CsSrBi (P4/nmm) / HSE06 / calculated electronic band gap 1.40 eV
Ba2CeO4 (Cmce) / r2SCAN / calculated electronic band gap 2.63 eV
Lu2Bi2Hf3S12 (C2/m) / HSE06 / calculated electronic band gap 1.96 eV
CsZnAuS2 (Cmme) / HSE06 / calculated electronic band gap 2.73 eV
Li7GaSi (P3m1) / r2SCAN / calculated electronic band gap 0.00 eV
Li2O (lithium oxide) (P-62m) / r2SCAN / calculated electronic band gap 6.19 eV; vs observed: Li2O (Fm-3m): band gap = 8.0 eV (single crystal)
Rb2Ga2SeS3 (Cm) / HSE06 / calculated electronic band gap 3.94 eV
Ti7Ru2B2 (Cmmm) / r2SCAN / calculated electronic band gap 0.00 eV
CsPbBr3 (R-3m) / HSEsol / calculated electronic band gap 4.15 eV
SrAlSiH (P3m1) / r2SCANh / calculated electronic band gap 1.29 eV; vs observed: optical gap = 0.63 eV (at an unstated temperature, by optical absorption)
Ba2Ca(BO3)2 (C2/m) / HSE06 / calculated electronic band gap 6.48 eV
Sn2P2S6 (tin thiohypodiphosphate) (P21/c) / HSE06 / calculated electronic band gap 2.22 eV
Tl4Bi3Cu3O8 (P1) / HSE06 / calculated electronic band gap 1.81 eV
HgIn2S4 (mercury indium sulfide) (Fd-3m) / DD-r2SCANH with spin-orbit coupling / calculated electronic band gap 1.73 eV; vs observed: band gap = 2.0 eV (spinel)
Mn2FeS3 (P6322) / r2SCAN / calculated electronic band gap 0.50 eV
Cu2MoSe4 (I-42m) / HSE06 / calculated electronic band gap 1.51 eV
SrCaSi (Pnma) / HSE06 / calculated electronic band gap 0.85 eV
Li3NiMn4O8 (R-3m) / r2SCAN+rVV10 / calculated electronic band gap 0.21 eV
BaFeCu5P2 (P4/mmm) / r2SCAN+rVV10 / calculated electronic band gap 0.00 eV
Th4Sb3 (I-43d) / r2SCAN+rVV10 / calculated electronic band gap 0.00 eV
Rb5I4Br (P-6m2) / HSE06 / calculated electronic band gap 4.79 eV
NaCdAs (P4/nmm) / PBE / calculated electronic band gap 0.00 eV
LiAlSCl2 (Cc) / r2SCAN / calculated electronic band gap 5.14 eV
Cs2Sn4Se9 (P1) / HSE06 / calculated electronic band gap 1.60 eV